When Cu<sub>6</sub>Ge<sub>4</sub>Si<sub>6</sub>P<sub>12</sub>S in I-43m, cubic is calculated with r²SCAN+rVV10, the density is 4.05 g/cm³ and the cohesive energy is 4.19 eV/atom. When a (0 0 1)-oriented surface of PdGa<sub>5</sub>Al<sub>3</sub>O<sub>14</sub> (palladium gallium aluminum oxide) in Cm, monoclinic is calculated with r²SCAN, the surface energy is 1.54 J/m2. When Y3NiAl3Si2 in P-62m is calculated with r²SCAN, the density is 4.54 g/cm³, the energy above competing phases is -14 meV/atom, the cohesive energy is 4.89 eV/atom and the states at Fermi level is 0.40 per eV per atom. We ran RPBE on the (110) surface of Fe13Si3 in Pm-3m and found that its adsorption energy of O by RPBE is -0.66 eV. When LiGaAl<sub>2</sub>O<sub>2</sub>N<sub>2</sub> in Pmc2<sub>1</sub>, orthorhombic is calculated with a calculation of effective masses (r²SCAN on HSE06's structure, without spin-orbit coupling) (remark: or more), the hole mass in the heaviest direction is 50 mₑ. We ran derived from a search for surface states (r²SCAN) on rock-salt GaN and found that its share of the crystal's semilocal gap that the face keeps is 53 %. We ran r²SCAN+rVV10 on Pt<sub>14</sub>Te<sub>13</sub> (platinum telluride) in R3, rhombohedral and found that its energy of formation is -0.29 eV/atom. We ran r²SCAN+rVV10 on BiHfS3Cl in Pnma (remark: with spin-orbit coupling) and found that its energy above competing phases is 67 meV/atom. When LiNi<sub>4</sub>Ga<sub>3</sub>Rh<sub>4</sub>O<sub>16</sub> in P-4m2, tetragonal is calculated with r²SCAN (remark: the magnetic order is undecided), the largest atomic moment is 1.46 μB, the magnetisation is 0.24 T, the size of the spin polarisation at Fermi level is 100 % and the lead of parallel spins over the best other order is 2 meV per magnetic atom. We ran HSE on GaAl3O6 in I41/amd and found that its volume is 9.7 Å³/atom. We ran r²SCAN+U on NiV2O6 in C2/c (remark: the magnetic order is undecided) and found that its largest atomic moment is 1.70 μB, its magnetisation is 0.20 T and its lead of parallel spins over the best other order is 0.0 meV per magnetic atom. Experiment gives UO3 (Pm-3m) a band gap of 2.17 eV (experimental value quoted from Idriss). When UO3 in Pm-3m is calculated with HSE, the calculated band gap is 3.24 eV. When the (10-11) surface of IrPt3Si2 in P-62m is calculated with r²SCAN (remark: perhaps lowered by a distortion), the surface energy is 1.47 J/m2. We ran r²SCAN+rVV10 on a (0 1 0)-oriented surface of BiIn<sub>2</sub>O<sub>3</sub>F<sub>3</sub> in P2/c, monoclinic and found that its surface energy is 0.42 J/m2. When intermetallic Pt<sub>4</sub>Ag<sub>3</sub>Au<sub>5</sub> in Cm, monoclinic is calculated with r²SCAN, the shear modulus is 43 GPa and the Young's modulus is 120 GPa. When K4Mg2SiAs4 in I-42m is calculated with HSE, the calculated band gap is 2.02 eV. When Ba2PCl in R-3m is calculated with HSE, the calculated band gap is 1.83 eV. When a (20-21)-oriented surface of MoNiP (molybdenum nickel phosphide) in P-62m, hexagonal (spin polarisation off) is calculated with r²SCAN, the surface energy is 2.12 J/m2. In the lab, SbAsO3 (P21/c) shows a volume of 16.33 Å³/atom (diffraction). We ran r²SCAN+rVV10 on SbAsO3 in P21/c and found that its volume is 16.8 Å³/atom. We ran PBEsol with ACBN0's U's on InVO<sub>2</sub>F<sub>4</sub> in P-1, triclinic and found that its mean U of the most electronegative anion's p shell by ACBN0 is 8.5 eV. We ran GGA-PBEsol on Y4AlTe3 in P2/c and found that its net moment is 0.00 μB/atom. We ran r²SCAN+rVV10 on Rb4NaCuO3 in Immm and found that its volume is 22.8 Å³/atom. We ran r²SCAN on a (1 0 0)-oriented surface of intermetallic Mg<sub>8</sub>Rh<sub>5</sub> in Fd-3m, cubic and found that its surface energy is 1.32 J/m2. We ran r²SCAN on Sr<sub>2</sub>Al<sub>7</sub>Ge (strontium aluminum germanide) in P4/mmm, tetragonal and found that its surface energy of the lowest termination of the easiest face is 0.42 J/m².